Calculated properties

crystal	symmetry	case	method	remark	highest-frequency Γ mode without LO–TO splitting [cm-1]	observed
Ga2In5As2Sb5	R3m	-	PBEsol	without LO-TO splitting	235	-
Nb2Pd	Fmmm	+1% equibiaxial strain in (100)	HSE06	doubtful: differences from other cells or methods may come from unequal k-meshes, smearings or other settings; without LO-TO splitting	232	-
Ti3Zn2Ga	P4/mmm	+0.75% equibiaxial strain in (001)	HISS	without LO-TO splitting	255	-
2H-tungsten diselenide	-	[11-20]–[0001] shear strain: +4.5%	PET-OMAD-S+D3(BJ) (machine-learned potential)	without LO-TO splitting	313	unstrained WSe2 (P63/mmc): highest zone-centre phonon = 310 cm⁻¹ (resonant Raman scattering)
KLiTe	P63/mmc	-	PBEsol	without LO-TO splitting	340	-
Sr4CdHgAs4	Cm	+1% equibiaxial strain in (001)	PBEsol	without LO-TO splitting	176	-
SnTa2S4Se2	C2/m	-	r²SCAN+D3(BJ)	without LO-TO splitting	374	-
V2Co	I4/mcm	-	r²SCAN	without LO-TO splitting	380	-
InAl3P2Sb2	R3m	-	HSE06	without LO-TO splitting	436	-
MgCd4Hg3Se8	P3m1	-	PET-MAD-S 1.6+D3(BJ) (machine-learned potential)	without LO-TO splitting	299	-
MgSnTe	F-43m	-	PET-MAD-S 1.6 (machine-learned potential)	without LO-TO splitting	94	-
Y2MnV3Al4C2	Fmmm	-	r²SCAN	not the ground state; without LO-TO splitting	665	-